DFT results

When Ta8Pb [I4/mmm] is calculated with HISS, the volume is 19 Å³ per atom. We ran r²SCAN on orthorhombic cesium lead bromide [Pnma] (-1% biaxial strain in the (010) plane) and found that its volume is 38 Å³ per atom. In the lab, unstrained CsPbBr3 (Pnma) shows a volume of 39.66 Å³/atom (293 K, diffraction). We ran PBEsol on Mn2Hf2CSi2 [I4/mmm] (spins ferromagnetic) and found that its volume is 13 Å³ per atom. We ran LDA on IrSn2 [Fm-3m] (+1.5% biaxial strain in the (110) plane) and found that its volume is 21 Å³ per atom. Experimentally, unstrained IrSn2 (Fm-3m) has a volume of 21.22 Å³/atom (diffraction). We ran PBEsol on Sr3Sc2HfO9 [P-3m1] and found that its volume is 14 Å³ per atom. When SnPb9Si2 [P-4m2] is calculated with PET-OMAD-S (machine-learned potential), the volume is 37 Å³ per atom. We ran PBEsol on Nb2In [Cmcm] and found that its volume is 19 Å³ per atom. When Cd2SeTe [P-4m2] is calculated with PBEsol, the volume is 31 Å³ per atom. We ran OFR2 on Cd4SSe2Te [P4/mmm] and found that its volume is 23 Å³ per atom. We ran r2SCAN+D3(BJ) on C2H4N4 [P21/c] (at 0.5 GPa) and found that its volume is 10 Å³ per atom. As measured, C2H4N4 (P21/c) at ambient pressure has a volume of 8.62 Å³/atom (14 K, diffraction). When bismuth niobate [P2/c] is calculated with MACE-MPA-0 (machine-learned potential), the volume is 14 Å³ per atom. When BiNbO4 (P-1) is measured, the volume is 13.55 Å³/atom (diffraction). We ran r²SCAN on WMoRuCo3 [R3m] and found that its volume is 13 Å³ per atom.